FeCsF4 [I-42m] by DFT (r2SCAN) -> heat of formation -2.70 eV per atom
BaFe2O4 [Pc] by r²SCAN+U -> volume per atom 17.6 A^3/atom; vs experiment: BaFe2O4 (Cmc21): volume = 15.47 Å³/atom (diffraction)
WTaLiO6 [Immm] by DFT (r2SCAN) -> volume per atom 13.0 A^3/atom
AgGaI4 [I-4] by a learned potential, quasi-harmonic to first order, on a structure that the potential relaxed and DFT didn't -> average linear thermal expansion coefficient at 300 K (machine-learning potential) 31.3 ppm/°C, MLIP-predicted mode-averaged Gruneisen parameter at T = 300 K 1.08, MLIP-predicted isochoric thermal pressure coefficient at 300 K 1.16 MPa/K, a-axis CTE at 300 K (MLIP) 39.6 ppm/°C, MLIP-predicted axial thermal expansion coefficient αb at 300 K 39.6 ppm/°C, coefficient of linear thermal expansion parallel to c at 300 K (machine learning force field) 14.6 ppm/°C
NaCaBi [P-62m] by r²SCAN+rVV10 -> bulk elastic modulus 32 GPa
NiCo2Ti [Cmcm] by DFT (r2SCAN) -> calculated band gap Eg 0.00 eV
Lu3O4I [Cmcm] by DFT (PBE) -> crystal density 8.67 g cm⁻³, energy relative to competing phases 30 meV/atom, cohesive energy per atom 6.44 eV per atom
HgTi3N [Cmcm] by DFT (r2SCAN) -> crystal density 8.09 g cm⁻³, cohesive energy per atom 4.81 eV per atom, electronic DOS g(EF) 0.598 per eV per atom
ZnBe2N2 [I-4m2] by DFT (r2SCAN) -> crystal density 4.04 g cm⁻³, energy relative to competing phases 26 meV/atom, cohesive energy per atom 4.53 eV per atom
cobalt monochloride (CoCl) [P63/mmc], start: HSE06 by spin-polarised G0W0@HSE06 -> separation between the conduction band edge and the lowest unoccupied d level in G₀W₀ starting from HSE06 1.66 eV
YSn2IF6 [R-3m] by hybrid DFT (HSE06) -> magnetization M 0.00 μ_B/atom
Au3BaKSb2 [R-3m] by r²SCAN+rVV10 -> shear modulus G 13 GPa, elastic modulus (E) 35 GPa
FeMnCsTe3 [C2/m], transition: Néel by r²SCAN+rVV10 fit to orders -> Curie-Weiss temperature from energy mapping -1561 K
VZrAs [Pnma] by DFT (PBE) -> volume per atom 16.6 A^3/atom
PbGaB2O5F [Pmn21] by DFT (PBE) -> magnetization M 0.00 μ_B/atom
Fe2Ba3O8 [C2/m] by DFT (r2SCAN) -> magnetization M 0.00 μ_B/atom